First-principles data

* iridium monoboride in P-6m2: r²SCAN density of states within about 0.2 eV of the Fermi energy 0.379 states/eV per atom, avg. Fermi velocity vF 4.595 10⁵ m/s
* MgZn3O4 in Pm: GW (G₀W₀@PBE) calculated minimum direct energy gap 2.587 eV; vs experiment: Mg0.25Zn0.75O (alloy, wurtzite, P63mc): band gap = 3.8 eV (film, 300 K, optical absorption)
* MgZnGaAl2 in I4mm: r²SCAN formation enthalpy -0.1 eV atom⁻¹
* HfZr3Sb2As2 in P3m1: optB86b-vdW V/N 22 Å^3/atom
* ZnLa2MnO6 in R-3: MACE-MPA-0 (machine-learned potential) V/N 12 Å^3/atom
* HfAu4 in I4/mmm: SevenNet-l3i5 (machine-learned potential) VRH shear modulus G 11.43 GPa, aggregate Young's modulus Y (VRH) 33.26 GPa, C11 119.4 GPa, C12 117.1 GPa, C13 118.0 GPa, C33 214.6 GPa
* Y4Rh2Co2BC in I4/mmm: PBEsol V/N 17 Å^3/atom
* LuIrAl in P-62m, -2.4% equibiaxial strain in (0001): r²SCAN lowest zone-center optical phonon frequency (negative if imaginary) 74.70 cm-1
* Ti2FeIr2CuGa2 in P-4m2, -1.5% equibiaxial strain in (001), other strain components zero: AM05 density of states within about 0.2 eV of the Fermi energy 0.534 states/eV per atom, spin polarisation of the electronic states near the Fermi level 18.75 %, largest local magnetic moment (spin contribution) 0.333 μ_B
* C4H10N2O4 in Pccn, -2% equibiaxial strain in (010): HSE06+D3(BJ) calculated minimum direct energy gap 7.047 eV
* Nb4CrMoB4 in P4/m: rev-vdW-DF2 V/N 12 Å^3/atom
* Al4BAs5 in I-4m2: HSE06 calculated bandgap energy 1.6 eV